Simulation summary

At the HSE06@PBE level, LaYAl$_{2}$O$_{6}$ (I$\bar{4}$2m, tetragonal) (under uniaxial strain of -1.6% in the [100] direction) shows a theoretical band-gap energy of 5.35 eV.

At the r²SCAN level, trigonal Zn4TeSSe2 (P3m1) (-1% biaxial strain in the (0001) plane) shows a hole effective mass m$_{h}$* harmonically averaged over directions of 0.322 mₑ, a strain energy per atom of 1.925 meV/atom and an average in-plane stress (tensile positive) of -1.297 GPa.

At the rev-vdW-DF2 level, Cu2WS4 (P-42m) (+1.5% biaxial strain in the (001) plane) shows a theoretical E$_{g}$ (direct) of 1.690 eV.

According to PET-OMAD-S (machine-learned potential), NbVC2 (R3m) has a lowest zone-center optical phonon frequency (negative if imaginary) of 134.4 cm-1.

At the PBE level, NbMoCN (P3m1, trigonal) (-1.2% isotropic strain within the (0001) plane) shows a volume per atom of 10.6 Å^3/atom.

At the r²SCAN level, Mg$_{2}$NiGaO$_{5}$ (Ima2, orthorhombic) shows a net magnetic moment μ of 0.11 Bohr magnetons per atom.

According to PBEsol, MoSiC$_{2}$ (P3m1, trigonal) (under biaxial strain of +2.4% in the (0001) plane, other dimensions fixed) has an electronic density of states near the Fermi level (within about 0.2 eV) of 0.313 states/eV per atom and an average Fermi velocity of 3.333 10⁵ m/s.

At the rSCAN level, GeWO5 (I4mm) shows a theoretical band-gap energy of 2.24 eV.

At the PBEsol level, In$_{2}$GeSiO$_{7}$ (Cm, monoclinic) (under uniaxial strain of -3% in the [100] direction) shows a uniaxial stress (+ tensile, − compressive) of -3.223 GPa.

At the PBEsol level, rosiaite-type CaSb$_{2}$O$_{6}$ shows an electron band mass of 0.39 mₑ.

At the rev-vdW-DF2 level, AlBN$_{2}$ (Amm2, orthorhombic) (at p = 2 GPa) shows a volume per atom of 10.2 Å^3/atom.

At the PET-OMat-S (machine-learned potential) level, HfZr (P$\bar{6}$m2, hexagonal) (+3% isotropic strain within the (0001) plane) shows a volume per atom of 23.8 Å^3/atom.

At the PBEsol level, Na$_{4}$FeO$_{3}$ (Cc, monoclinic) (uniaxial ε_[001] = +2%, ε$_{⊥}$ = 0) shows an electron band mass of 0.44 mₑ.

At the TPSS level, FeSi-type CoSi shows a theoretical band-gap energy of 0.00 eV.

According to MACE-MPA-0 (machine-learned potential), K$_{2}$OsCl$_{4}$Br$_{2}$ (Imm2, orthorhombic) has a formation energy of -1.21 eV per atom.

According to PBE, Y$_{4}$AsO$_{4}$Cl (P2/m, monoclinic) (under uniaxial strain of +1% in the [010] direction) (remark: doubtful) has a hole effective mass m$_{h}$* harmonically averaged over directions of 0.745 mₑ.

When ZrPt (Cmcm) is measured, the band gap is 0 eV (a metal, no gap). According to PBE, CsCl-type ZrPt has a theoretical band-gap energy of 0.00 eV.

Experimentally, BiInO3 (Pnma) has a volume of 13.99 Å³/atom (diffraction). According to PBE, BiInO3 (Pnma) has a volume per atom of 14.2 Å^3/atom.

As measured, unstrained MgO (Fm-3m) has a band gap of 7.8 eV (direct). At the GW (G0W0@LDA) level, wurtzite MgO (P6$_{3}$mc, hexagonal) (+3.38% [1$\bar{1}$00]/[11$\bar{2}$0] shear strain) shows a theoretical E$_{g}$ (direct) of 5.992 eV.

According to SevenNet-0 (machine-learned potential), SrHf$_{7}$ (Pmm2, orthorhombic) (remark: doubtful: it relaxed to a cell whose proportions differ from the given one's by over 8%) has a K$_{0}$ of 81 GPa.

At the r²SCAN+rVV10 level, Ca$_{2}$SnGeF$_{8}$ (P4mm, tetragonal) (at p = 4 GPa) shows a volume per atom of 12.7 Å^3/atom.

According to PBEsol, ScInS$_{2}$Se (P2/m, monoclinic) (lattice fixed to that of ScGaS$_{2}$Se) has an electronic density of states near the Fermi level (within about 0.2 eV) of 0.113 states/eV per atom.

According to EAM (force field), TaMo$_{5}$ (P2/m, monoclinic) has a Voigt–Reuss–Hill shear modulus of 114.1 GPa and an aggregate Young's modulus Y (VRH) of 297.9 GPa.

According to CHGNet 0.3.0 (machine-learned potential), a two-dimensional structure of NbSe$_{2}$ (remark: without LO-TO splitting) has a highest Γ-point phonon frequency of 210 cm-1.

According to PBE, Zn$_{6}$GaAl$_{3}$O$_{12}$ (Cm, monoclinic) has a hole effective mass m$_{h}$* harmonically averaged over directions of 1.152 mₑ.

According to PBE+D3(BJ), Ta$_{2}$Mo$_{2}$O$_{11}$ (R$\bar{3}$m, rhombohedral) (under uniaxial strain of +2.25% in the [11$\bar{2}$0] direction) has a strain energy per atom of 2.798 meV/atom and a uniaxial stress (+ tensile, − compressive) of 2.616 GPa.

At the PBEsol level, a two-dimensional structure of LaOBiS$_{2}$ shows a CBM depth below vacuum of 4.50 eV.

According to PBEsol, CaGe3Se2S2 (P4/mmm) (on the lattice of CaSn3Se2S2) (remark: doubtful: the gap is so narrow that the bands may be inverted) has a hole effective mass m$_{h}$* harmonically averaged over directions of 0.090 mₑ.

At the PBE level, SrMnPb$_{2}$ (I4/mmm, tetragonal) (remark: not the ground state) shows a net magnetic moment μ of 0.93 Bohr magnetons per atom.

Experimentally, unstrained TiO2 (rutile, P42/mnm) has a = 4.594, c = 2.959 Å and a density of 4.24 g/cm³ (specific gravity). At the PBEsol level, rutile (TiO$_{2}$) (under uniaxial strain of +2% in the [100] direction) shows a c-axis length of 2.935 Å, a ρ of 4.252 g/cc, a mean nearest-neighbor separation of 1.944 Å, a shortest O–neighbor distance in the first coordination shell of 1.944 Å, a largest O–ligand distance in the first coordination shell of 1.987 Å and a mean ε$_{trans}$ of -0.773 %.

At the SevenNet-l3i5 (machine-learned potential) level, InLiO (P4/mmm, tetragonal) shows a lowest zone-center optical phonon frequency (negative if imaginary) of 127.0 cm-1.

At the r²SCAN level, Ge2SbGaTe5 (P3m1) shows an electronic density of states near the Fermi level (within about 0.2 eV) of 0.288 states/eV per atom.